Computed values

| crystal | space group | method | remark | result | lab value |
|---|---|---|---|---|---|
| A-site-ordered perovskite Mn4Cu3CaO12 | - | HSE06 hybrid DFT | - | calculated E_g^dir 2.08 eV | - |
| OsRb2Cs3O6 | C2/m | HSE06 hybrid DFT | - | calculated E_g^dir 1.38 eV | - |
| C14H15ClN2O2S | P-1 | HSE06 hybrid DFT | - | calculated E_g^dir 3.86 eV; calculated E_gap with SO coupling 3.78 eV | - |
| Ga2SrSe4 | I422 | HSE06 hybrid DFT | - | calculated E_g^dir 2.98 eV; calculated E_gap with SO coupling 2.70 eV | - |
| FeF3 | P6/mmm | HSE06 hybrid DFT | - | calculated E_g^dir 5.06 eV | - |
| RuZrCa2O6 | P21/c | HSE06 hybrid DFT | - | calculated E_g^dir 1.85 eV | - |
| Ti2ZrMg3N6 | C2/m | HSE06 hybrid DFT | - | calculated E_g^dir 2.35 eV; calculated E_gap with SO coupling 1.50 eV | - |
| NH4MgPO4·6H2O | Pmn21 | HSE06 hybrid DFT | - | calculated E_g^dir 6.76 eV; calculated E_gap with SO coupling 6.72 eV | - |
| SrCo6S8 | R-3 | HSE06 hybrid DFT | - | calculated E_g^dir 0.82 eV | - |
| UBa2K3O6 | C2/m | HSE06 hybrid DFT | - | calculated E_g^dir 3.51 eV | - |
| Ce(HCO2)3 | R3m | r2SCAN+U | - | calculated E_g^dir 2.00 eV | - |
| NiTl2Br5 | I4mm | HSE06 hybrid DFT | - | calculated E_g^dir 0.49 eV; calculated E_gap with SO coupling 0.45 eV | - |
| HS2IO8 | P21/c | HSE06 hybrid DFT | - | calculated E_g^dir 4.60 eV; calculated E_gap with SO coupling 4.29 eV; calculated lowest direct bandgap including spin-orbit interaction 4.55 eV | - |
| Hg3TaSe2F6 | C2/m | r2SCAN+rVV10 | - | calculated E_g^dir 0.49 eV; calculated E_gap with SO coupling 0.14 eV | - |
| NH4Mg(HSO4)(SO4)·2H2O | P-1 | HSE06 hybrid DFT | - | calculated E_g^dir 7.50 eV; calculated E_gap with SO coupling 7.46 eV | - |
| Ta9O25As | I-4 | HSE06 hybrid DFT | - | calculated E_g^dir 4.40 eV; calculated E_gap with SO coupling 4.35 eV; calculated lowest direct bandgap including spin-orbit interaction 4.37 eV | - |
| PrYCu2O2S2 | P4mm | HSE06 hybrid DFT | 4f levels left out | calculated E_g^dir 2.71 eV | - |
| Rb2KAt3 | P-3m1 | HSE06 hybrid DFT | - | calculated E_g^dir 3.94 eV; calculated E_gap with SO coupling 3.01 eV; calculated lowest direct bandgap including spin-orbit interaction 3.01 eV | - |
| UK2O2I4 | C2/m | r2SCAN+rVV10 | - | calculated E_g^dir 1.59 eV; calculated E_gap with SO coupling 1.26 eV | - |
| CeTl3F6 | P21/c | r2SCAN+U | - | calculated E_g^dir 1.47 eV; calculated E_gap with SO coupling 1.23 eV | - |
| C12H10Cl2N2O6 | P-1 | HSE06 hybrid DFT | - | calculated E_g^dir 3.90 eV; calculated E_gap with SO coupling 3.90 eV | - |
| GaMoO3 | C2/c | HSE06 hybrid DFT | - | calculated E_g^dir 2.54 eV | - |
| BaSe3 | P-421m | HSE06 hybrid DFT | - | calculated E_g^dir 1.99 eV; calculated E_gap with SO coupling 1.85 eV | smallest direct gap = 1.7 eV (powder, optical absorption edge), band gap = 1.6 eV (powder, optical absorption edge) |
| PbEu(OH)2Br2 | Cm | HSE06 hybrid DFT | - | calculated E_g^dir 1.79 eV | - |
| FeCuBr3Cl | P1 | HSE06 hybrid DFT | - | calculated E_g^dir 2.11 eV | - |
| ZnBa2O3 | C2/c | GW (G₀W₀@r2SCAN) | - | calculated E_g^dir 5.01 eV; renormalisation factor Z at the valence-band maximum 0.75; CBM quasiparticle weight Z 0.83; calculated E_gap with SO coupling 4.95 eV; calculated lowest direct bandgap including spin-orbit interaction 5.01 eV | - |
| GdRb3O3 | C2/m | HSE06 hybrid DFT | - | calculated E_g^dir 3.39 eV | - |
| C3H6BrLiN2 | P21/c | HSE06 hybrid DFT | - | calculated E_g^dir 5.90 eV; calculated E_gap with SO coupling 5.81 eV | - |
| PtFr2I6 | Fm-3m | HSE06 hybrid DFT | - | calculated E_g^dir 1.26 eV; calculated E_gap with SO coupling 1.06 eV; calculated lowest direct bandgap including spin-orbit interaction 1.29 eV | - |
| InTlLi2F6 | R-3 | r2SCAN meta-GGA | - | calculated E_g^dir 5.27 eV; calculated E_gap with SO coupling 4.80 eV | - |
| Dy2SmRb3S6 | C2/m | HSE06 hybrid DFT | 4f levels left out | calculated E_g^dir 3.56 eV | - |
| SnMnRb2Br6 | Fm-3m | HSE06 hybrid DFT | - | calculated E_g^dir 2.79 eV; calculated E_gap with SO coupling 2.66 eV | - |